{"compound": "ordered Ge0.5Si0.5O2", "space_group": "Cmmm", "system": "same cell size and shape as SnSiO4", "method": "GGA-PBE", "remark": "doubtful", "average high-frequency dielectric constant": 4.881}
{"compound": "ordered Sn0.25Si0.75O2", "space_group": "Immm", "method": "GGA-PBEsol", "average high-frequency dielectric constant": 3.732, "static refractive index n(0) averaged over directions": 1.932}
{"compound": "wurtzite GaN", "space_group": "P6_3mc", "system": "biaxially strained by +0.5% in the (0001) plane", "method": "GGA-PBE", "average high-frequency dielectric constant": 5.804, "static refractive index n(0) averaged over directions": 2.409, "experiment": "unstrained GaN (P63mc): refractive index 2.32 (at 1550 nm); unstrained GaN (hexagonal, P63mc): electronic permittivity 5.35 (298 K)"}
{"compound": "K2NaCl3", "space_group": "P-3m1", "system": "-1.2% biaxial strain in the (0001) plane", "method": "GGA-PBEsol", "average high-frequency dielectric constant": 2.415, "static refractive index n(0) averaged over directions": 1.554, "Δn (n_e − n_o)": 0.006}
{"compound": "cristobalite-type BPO4", "system": "uniaxial strain ∥ [110]: -1%", "method": "RPBE", "average high-frequency dielectric constant": 2.588, "static refractive index n(0) averaged over directions": 1.609, "experiment": "unstrained BPO4 (high-cristobalite type, I-4): refractive index 1.597 (at 589 nm, mean index); unstrained BPO4 (tetragonal I-4): electronic permittivity 2.7 (single crystal, in the basal plane, 300 K, FTIR reflectivity)"}
{"compound": "ordered W0.5Mo0.5SSe", "space_group": "P3m1", "system": "biaxially strained by +2.4% in the (0001) plane", "method": "DFT-LDA", "remark": "doubtful", "average high-frequency dielectric constant": 13.43, "static refractive index n(0) averaged over directions": 3.665}
{"compound": "MgHgZnS3", "space_group": "P3m1", "system": "biaxially strained by -1.6% in the (0001) plane", "method": "GGA-PBEsol", "remark": "doubtful", "average high-frequency dielectric constant": 6.486, "static refractive index n(0) averaged over directions": 2.547}
{"compound": "NaMgP", "space_group": "P63mc", "system": "+2.25% biaxial strain in the (0001) plane, other dimensions held", "method": "DFT-LDA", "remark": "doubtful", "average high-frequency dielectric constant": 7.618, "static refractive index n(0) averaged over directions": 2.760}
{"compound": "Rb2PtC2", "space_group": "P-3m1", "system": "same cell size and shape as K2PtC2", "method": "GGA-PBE", "remark": "doubtful", "average high-frequency dielectric constant": 6.777, "static refractive index n(0) averaged over directions": 2.603}
{"compound": "zinc-blende ZnS", "method": "r²SCAN", "average high-frequency dielectric constant": 5.431, "static refractive index n(0) averaged over directions": 2.330, "Δn (n_e − n_o)": 0.000, "experiment": "electronic permittivity 5.13, refractive index 2.36 (cubic, polycrystal, at 600 nm, CVD, hot isostatically pressed, multispectral grade); ZnS (wurtzite, P63mc): size of the birefringence 0.02"}
{"compound": "ordered Mg0.75Zn0.25O", "space_group": "P-43m", "method": "GGA-PBEsol", "average high-frequency dielectric constant": 3.447, "static refractive index n(0) averaged over directions": 1.857, "Δn (n_e − n_o)": 0.000}
{"compound": "zinc-blende CdS", "space_group": "F-43m", "method": "GGA-PBE", "remark": "doubtful", "average high-frequency dielectric constant": 6.243, "static refractive index n(0) averaged over directions": 2.499, "experiment": "electronic permittivity 5.27 (zincblende), refractive index 2.5 (hawleyite, at 589 nm)"}
{"compound": "ordered In0.5Al0.5N", "space_group": "P3m1", "system": "uniaxial strain ∥ [0001]: -1.5%", "method": "DFT-LDA", "remark": "doubtful", "average high-frequency dielectric constant": 6.113}
{"compound": "orthorhombic NaTaO3", "space_group": "Pnma", "system": "uniaxial strain ∥ [001]: +2%", "method": "GGA-PBE", "average high-frequency dielectric constant": 5.295, "static refractive index n(0) averaged over directions": 2.301}
{"compound": "NaH", "space_group": "Fm-3m", "system": "-1% biaxial strain in the (001) plane", "method": "AM05", "average high-frequency dielectric constant": 3.218, "static refractive index n(0) averaged over directions": 1.794, "Δn (n_e − n_o)": 0.009, "experiment": "unstrained NaH (Fm-3m): refractive index 1.47 (at 589 nm, 298 K)"}
{"compound": "NaAgCl2", "space_group": "P4/mmm", "method": "DFT-LDA", "average high-frequency dielectric constant": 4.126, "static refractive index n(0) averaged over directions": 2.031, "Δn (n_e − n_o)": 0.005}
{"compound": "ZrSiO4", "space_group": "F-43m", "method": "GGA-PBE", "average high-frequency dielectric constant": 2.312, "static refractive index n(0) averaged over directions": 1.520, "Δn (n_e − n_o)": 0.000, "experiment": "ZrSiO4 (zircon, I41/amd): electronic permittivity 3.84 (above 10^12 Hz), refractive index 1.92 (at 589 nm, 298 K), size of the birefringence 0.058 (at 589 nm, normal (non-metamict) zircon)"}
{"compound": "NbSe2Br2", "space_group": "C2/m", "system": "biaxially strained by +1.2% in the (001) plane", "method": "r2SCAN+D3(BJ)-ATM", "remark": "doubtful", "average high-frequency dielectric constant": 6.554, "static refractive index n(0) averaged over directions": 2.560}
{"compound": "AgCuCl2", "space_group": "P-4m2", "method": "PBE+D3(BJ)", "remark": "doubtful", "average high-frequency dielectric constant": 5.321, "static refractive index n(0) averaged over directions": 2.307}
{"compound": "RbCaScN2", "space_group": "P-4m2", "method": "GGA-PBE", "remark": "doubtful", "average high-frequency dielectric constant": 5.362, "static refractive index n(0) averaged over directions": 2.316}
{"compound": "B3 AgCl", "method": "PBE+D3(BJ)", "remark": "doubtful", "average high-frequency dielectric constant": 4.026, "static refractive index n(0) averaged over directions": 2.006, "experiment": "AgCl (Fm-3m): electronic permittivity 4 (square of refractive index), refractive index 2 (infrared)"}
{"compound": "MgZnO2", "space_group": "P3m1", "system": "-3% biaxial strain in the (10-10) plane, other dimensions held", "method": "r2SCAN+D4", "average high-frequency dielectric constant": 3.659, "static refractive index n(0) averaged over directions": 1.913}
{"compound": "Ca2NH", "space_group": "P-3m1", "system": "uniaxial strain ∥ [0001]: -2%", "method": "GGA-PBE", "average high-frequency dielectric constant": 5.556}
{"compound": "CaF2", "space_group": "Fm-3m", "system": "biaxially strained by +2.4% in the (001) plane", "method": "GGA-PBE", "average high-frequency dielectric constant": 2.276, "experiment": "unstrained CaF2 (fluorite, Fm-3m): electronic permittivity 2.044 (200 K)"}